{"compound": "AuCl₆K₂Mn", "space_group": "P-3m1, no. 164", "method": "PBE", "volume [Å³/atom]": 27.5}
{"compound": "GeHfSe₈SiZr", "space_group": "I-4, no. 82", "method": "MACE-MPA-0 (machine-learned potential)", "volume [Å³/atom]": 23.0}
{"compound": "Pb₃Y", "space_group": "Pm-3m, no. 221", "method": "MACE-MPA-0 (machine-learned potential)", "volume [Å³/atom]": 29.1, "experiment": "volume 28.05 Å³/atom (diffraction)"}
{"compound": "LuAlO₃ (LuAP)", "space_group": "R3c, no. 161", "method": "MACE-MPA-0 (machine-learned potential)", "volume [Å³/atom]": 10.2}
{"compound": "CGeSiSn", "space_group": "Cm, no. 8", "system": "at 10 GPa", "method": "PET-MAD-S 1.6 (machine-learned potential)", "volume [Å³/atom]": 16.2}
{"compound": "Si₁₁Sn", "space_group": "P3m1, no. 156", "method": "SevenNet-l3i5 (machine-learned potential)", "volume [Å³/atom]": 21.5}
{"compound": "Mo₂NSi", "space_group": "P4/mmm, no. 123", "method": "PBEsol", "volume [Å³/atom]": 12.6}
{"compound": "BLiSe₂", "space_group": "P3m1, no. 156", "system": "+1.5% biaxial strain in the (0001) plane", "method": "LDA", "volume [Å³/atom]": 17.6}
{"compound": "Au₃CuNi₂Sn₂", "space_group": "Amm2, no. 38", "method": "r²SCAN", "volume [Å³/atom]": 16.8}
{"compound": "C₅Nb₂Ta₃", "space_group": "C2/m, no. 12", "system": "-2.4% biaxial strain in the (010) plane", "method": "PBEsol", "volume [Å³/atom]": 10.6}
{"compound": "C₂MoTa₂Zr", "space_group": "P3m1, no. 156", "method": "PBEsol", "volume [Å³/atom]": 13.9}
{"compound": "rutile SnO2", "space_group": "P42/mnm", "system": "+1% biaxial strain in the (001) plane", "method": "PBE", "volume [Å³/atom]": 12.8, "experiment": "unstrained SnO2 (P42/mnm): volume 11.92 Å³/atom (diffraction)"}